Calculated properties

| Crystal | Space group | Case | Functional | Remark | Result | experiment |
|---|---|---|---|---|---|---|
| Co<sub>2</sub>GaIr<sub>2</sub>MgTi<sub>2</sub> | P-4m2, No. 115 | - | r2SCAN+rVV10 | - | ΔE<sub>f</sub> -0.6 eV per atom | - |
| α-Mg<sub>2</sub>O<sub>7</sub>V<sub>2</sub> | - | - | hybrid DFT (HSE06) | - | a-axis length 6.612 angstrom; b-axis lattice constant 8.390 angstrom; lattice constant c 9.472 angstrom; ρ<sub>calc</sub> 3.379 g/cm3; mean nearest-neighbour distance 1.749 angstrom; cell angle beta (conventional cell) 101.0 deg | a = 6.605, b = 8.414, c = 9.483 Å (alpha, monoclinic, powder XRD, on the paper's own axes); Mg2O7V2 (triclinic, P-1): density 3.1 g/cm³ |
| PtAl3 | P63/mmc | - | rSCAN | doubtful | DOS near E<sub>F</sub> (about ±0.2 eV) 0.383 states/eV per atom | - |
| Rb2MnFeC6N6 | Fm-3m | on the lattice of Cs2MnFeC6N6 | DFT (PBEsol) | - | DOS near E<sub>F</sub> (about ±0.4 eV) 0.265 states/eV per atom; spin polarisation of the electronic states near the Fermi level -91.53 %; Voigt–Reuss–Hill shear modulus 27.51 GPa; E<sub>VRH</sub> 74.64 GPa; elastic modulus C<sub>11</sub> 234.5 GPa; elastic modulus C<sub>12</sub> 12.71 GPa | - |
| Ga4P3As | I-42m | - | hybrid DFT (HSE06) | - | threshold energy for strong absorption (10 per micrometer) 3.244 eV; reflectivity at 589 nm 27.70 %; n(589 nm) 3.222; optical constant k at λ = 589 nm 0.001; n(193 nm) 2.043; optical constant k at λ = 193 nm 2.849 | - |
| CsMg3ZnPAs2 | Pmm2 | -1.5% biaxial strain in the (010) plane | DFT (r2SCAN) | - | a-axis length 4.211 angstrom; b-axis lattice constant 4.453 angstrom; lattice constant c 10.52 angstrom; ρ<sub>calc</sub> 3.803 g/cm3; mean nearest-neighbour distance 2.713 angstrom; minimum first-shell coordination distance d<sub>min</sub> of Zn 2.467 angstrom | - |
| C<sub>2</sub>F<sub>6</sub>Se | P2<sub>1</sub>/m, No. 11 | pressure: 4.5 GPa | HSE06+D3 | - | calculated minimum direct energy gap 4.448 eV | - |
| CsGaCl3 | Pm-3m | - | DFT (r2SCAN) | - | calculated electronic band gap 0.0 eV | - |
| C<sub>10</sub>H<sub>12</sub>N<sub>2</sub> | Cc, No. 9 | pressure: 1.5 GPa | rVV10 | without LO-TO splitting | highest-frequency Γ mode without LO–TO splitting 3117 1/cm | - |
| Cu<sub>2</sub>S<sub>2</sub>Se<sub>2</sub>TiZn | Fmm2, No. 42 | - | BEEF-vdW | - | minimum optical phonon frequency ω<sub>min</sub> at the Γ point (imaginary modes negative) 61.12 1/cm | - |
| S<sub>3</sub>SnZn | R-3, No. 148 | - | rev-vdW-DF2 | - | ΔE<sub>f</sub> -0.6 eV per atom | - |
| Ca<sub>2</sub>MnO<sub>6</sub>Sb | C2/m, No. 12 | +1.2% shear, axes [001] and [010] | hybrid DFT (HSE06) | not the ground state | magnetization M 0.4 μ_B/atom | - |
| Cl<sub>6</sub>CsInZn | P312, No. 149 | - | PBEsol+D3 | - | ΔE<sub>f</sub> -1.5 eV per atom | - |
| Hg<sub>7</sub>Se<sub>5</sub>Te<sub>2</sub> | R3m, No. 160 | (0001) biaxial strain, ε = -1.5% | Stillinger-Weber (force field) | - | elastic strain energy 3.142 meV/atom; avg. in-plane stress (+ = tension) -1.129 GPa | - |
| B<sub>4</sub>HfZr | P6/mmm, No. 191 | (10-10) biaxial strain, ε = -3% | r2SCAN+D3(BJ)-ATM | - | V/N 10 Å³ per atom | - |
| AlAs<sub>2</sub>In<sub>2</sub>P | Pm, No. 6 | uniaxial strain ∥ [001]: +1% | DFT (r2SCAN) | - | longest Al bond length in the first coordination shell 2.556 angstrom; mean transverse strain ε<sub>trans</sub> -0.216 % | - |
| Mg<sub>3</sub>Pb<sub>2</sub>Pd<sub>4</sub> | P-3m1, No. 164 | - | hybrid DFT (HSE06) | - | ΔE<sub>f</sub> -0.6 eV per atom | - |
| NbO<sub>4</sub>Sc | Cmmm, No. 65 | uniaxial strain ∥ [100]: +1.6% | evGW0@r2SCAN | - | calculated minimum direct energy gap 3.879 eV | unstrained NbO4Sc (monoclinic wolframite-type, P2/c): band gap 4.8 eV (powder, UV-vis diffuse reflectance) |
| Pb<sub>7</sub>SSe<sub>4</sub>Te<sub>2</sub> | R-3m, No. 166 | uniaxial strain ∥ [11-20]: +1.6% | hybrid DFT (HSE06) | - | calculated electronic band gap 0.8 eV | - |
| Ag<sub>3</sub>HfS<sub>4</sub>Tl | P-43m, No. 215 | - | WC | - | electron effective mass m* 0.49 m_0 | - |
| CsSrCO3F | P-6m2 | -2% biaxial strain in the (11-20) plane | PET-OMat-S (machine-learned potential) | - | elastic strain energy 3.747 meV/atom; avg. in-plane stress (+ = tension) -1.713 GPa | - |
| AlGa<sub>4</sub>In<sub>3</sub>Sb<sub>8</sub> | Pm, No. 6 | - | DFT (LDA) | - | V/N 30 Å³ per atom | - |
| AgAu<sub>2</sub>In | I4/mmm, No. 139 | - | hybrid DFT (HSE06) | - | bulk modulus B<sub>0</sub> 107 GPa | - |
| Cu3Au-type Cu<sub>3</sub>Pt | - | (110) biaxial strain, ε = +1% | DFT (r2SCAN) | - | calculated electronic band gap 0.0 eV | unstrained Cu3Pt (ordered L1_2, Pm-3m): band gap 0 eV (metallic, no gap) |